When trigonal ordered Hf₀.₅Ti₀.₅O₂ (P3̄m1, No. 164) is calculated with HSE03, the computed Eg (direct) is 4.787 eV.
We ran r2SCAN on cristobalite-like BPO₄ (biaxially strained by +2.25% in the (001) plane, cell otherwise fixed) and found that its computed Eg (direct) is 8.157 eV.
When orthorhombic CsNbWO₆ (Imma, No. 74) (under biaxial strain of +3% in the (100) plane) is calculated with r2SCANh, the computed Eg (direct) is 3.944 eV.
When cubic CsRbAgAsCl₆ (F4̄3m, No. 216) (in the CsRbAgSbCl₆ lattice) is calculated with r2SCAN, the computed Eg (direct) is 2.606 eV.
We ran HSE06@PBE on hexagonal MgS (P6₃mc, No. 186) and found that its computed Eg (direct) is 4.488 eV.
When Janus SnSSe (P3m1, No. 156) is calculated with LDA, the computed Eg (direct) is 1.004 eV.
When rock-salt CaSe (Fm-3m) is calculated with HSE06@PBE, the computed Eg (direct) is 4.182 eV. In experiments on CaSe (Fm-3m), the smallest direct gap is 4.9 eV (NaCl type, single crystal, 2 K, direct gap at X point).
We ran PBE on skutterudite CoSb₃ (remark: doubtful: the gap is so narrow that the bands may be crossed or inverted) and found that its computed Eg (direct) is 0.139 eV. When it is measured, the band gap is 0.03 eV (skutterudite, ultraviolet photoemission spectroscopy).